First-principles data

Te3SeO8 (space group Pm, No. 6) / r2SCAN+D3(BJ) / volume: 14.9 Å³ per atom; vs observed: Te3SeO8 (P-1): volume 14.64 Å³/atom (diffraction)
Ni3Co5Nb4 (space group Pm, No. 6) / GGA-PBEsol / volume: 12.3 Å³ per atom
HfCaSb2 (space group R-3m, No. 166) / r²SCAN / volume: 28.0 Å³ per atom
PtNi3Nb8 (space group I4mm, No. 107) / GGA-PBEsol / volume: 15.6 Å³ per atom
Tl5Br4I (space group C2/m, No. 12) / HSE / volume: 39.7 Å³ per atom
ZnAg2GeSe4 (space group C2, No. 5) / PET-MAD-S 1.6 (machine-learned potential) / volume: 24.8 Å³ per atom
Cd4SeTeS2 (space group Amm2, No. 38) / r²SCAN / volume: 28.6 Å³ per atom
Ta3W2C5 (space group Immm) / r²SCAN / volume: 10.8 Å³ per atom
Cu2Al2Rh (space group P4/m, No. 83) / GGA-PBEsol / volume: 12.8 Å³ per atom
Zn4La2Ge2CN (space group C2/m, No. 12) / GGA-PBEsol / volume: 16.8 Å³ per atom
CuScBaSe3 (space group P21/m, No. 11) / r²SCAN / volume: 25.1 Å³ per atom
NiNaO6I (space group P312, No. 149) / r²SCAN / volume: 12.2 Å³ per atom
CrScO4 (space group I41/amd, No. 141) / r²SCAN / volume: 11.6 Å³ per atom
Al5AuRu4 (space group P4/mmm, No. 123) / MACE-MPA-0 (machine-learned potential) / volume: 14.0 Å³ per atom
Mo2Ta3 (space group I4/mmm, No. 139) / r²SCAN / volume: 16.9 Å³ per atom
NbTe4 (space group P4/mcc) / HISS+SOC / volume: 29.2 Å³ per atom; vs observed: volume 28.88 Å³/atom (diffraction)
SnSrBa2O (space group P4/mmm, No. 123) / MS-B86bl / volume: 31.7 Å³ per atom
chalcopyrite BeCN2 / SG4 / volume: 6.0 Å³ per atom
AuTa (space group P4/mmm, No. 123) / MACE-MPA-0 (machine-learned potential) / volume: 17.4 Å³ per atom
La2GaTe (space group R-3m) / MACE-MPA-0 (machine-learned potential) / volume: 32.8 Å³ per atom
AlAu2V8SiB4 (space group Imm2, No. 44) / GGA-PBEsol / volume: 12.2 Å³ per atom
Al2Ga2TeSe5 (space group P1, No. 1) / r²SCAN / volume: 26.2 Å³ per atom
Ga6In2Se7S (space group Cm, No. 8) / rVV10 / volume: 26.6 Å³ per atom
B2 ZnSc / DFT-LDA / volume: 17.3 Å³ per atom; vs observed: volume 18.80 Å³/atom (diffraction)
ZnNbF6 (space group Immm) / GGA-PBEsol / volume: 15.9 Å³ per atom
GaInSeS (space group Ima2, No. 46) / r²SCAN / volume: 24.8 Å³ per atom
Ir4As4Te3Se (space group R3, No. 146) / r²SCAN / volume: 19.4 Å³ per atom
Ir3HfGe4 (space group Pm, No. 6) / PET-OMat-S (machine-learned potential) / volume: 17.0 Å³ per atom
LiZrCu4 (space group F-43m) / GGA-PBEsol / volume: 13.7 Å³ per atom
CaRu2Ga5 (space group C2/m) / GGA-PBEsol / volume: 17.0 Å³ per atom
Y2SSe2 (space group Immm, No. 71) / GGA-PBEsol / volume: 26.8 Å³ per atom
Ga2Ni4Sr (space group I4/mcm, No. 140) / r²SCAN / volume: 14.9 Å³ per atom